Computed values

Cd2HgS3 (space group P3m1) was studied in PBEsol, where its lattice constant a equals 4.132 Å, its lattice constant c equals 20.22 Å, its density equals 5.794 g/cm³, its mean distance to the nearest neighbour equals 2.527 Å and its mean distance from S to its 4 nearest neighbours equals 2.529 Å. Within optB86b-vdW, a nanosheet of monoclinic Se8Sn3Ta (space group #12) (2-layer stack) is found to have a theoretical band gap of 0.00 eV. Hf-site Nb (NbHf) in trigonal HfS3SeSn (space group #156) (1/4 substitution) was studied in LDA (remark: doubtful), where its net spin moment of the cell equals 0.055 μB and its largest spin moment on one atom equals 0.025 μB. Within PBEsol, In-site Sn (SnIn) in tetragonal InSb (space group #119) (12.5% Sn doping, +1% biaxial strain in the (001) plane) is found to have a lattice constant a of 4.658 Å, a lattice constant c of 6.527 Å, a mean distance from the doped site to its 4 nearest neighbours of 2.890 Å and a change in volume per atom of 1.221 %. Within r2SCAN, cubic Mg2O4Si (space group #227) is found to have a volume of 9.3 Å³ per atom. Experiment gives it a volume of 9.36 Å³/atom (diffraction). Within LDA, Co-site Au (AuCo) in cubic Co4NbTi (space group #216) (1/16 substitution) is found to have a lattice constant a of 6.604 Å, a mean distance from the doped site to its 6 nearest neighbours of 2.440 Å and a change in volume per atom of 3.121 %. Neutral interstitial C (C_i) in rhombohedral C2TiV (space group #166) (28 atoms per supercell, pure elements as reference) was studied in LDA (remark: doubtful: it includes the strain energy of another functional's geometry), where its defect formation energy equals 2.54 eV. Within r2SCAN, Li substituting for Na in Na3OCl (space group Pm-3m) (1 in 24) is found to have a lattice constant a of 4.441 Å, a mean distance from the doped site to its 2 nearest neighbours of 1.916 Å and a change in volume per atom of -1.088 %. orthorhombic MgO4Zn3 (0 1 0) (space group #38) (t_film = 7.9 Å) was studied in PBEsol+D3(BJ) (remark: doubtful: it includes the strain energy of another functional's geometry), where its surface energy equals 3.00 J/m². A (10-10) thin film of CuScSi (approximately 11 Å thick, indexed in the ordered unit cell, with Cd on the outermost Sc sites) was studied in r2SCAN+D3(BJ), where its density of states within about 0.2 eV of the Fermi level equals 0.453 states/eV per atom. Within PBE, a (0001)-oriented surface of quartz (O2Si) (space group #152) (t_film = 7.4 Å) is found to have an ionization potential of 8.45 eV. Experiment gives O2Si (amorphous) an ionisation energy of 9.4 eV. A sheet of WMoSe4 (space group C2/m) (3 layers) was studied in LDA, where its electron affinity equals 4.31 eV.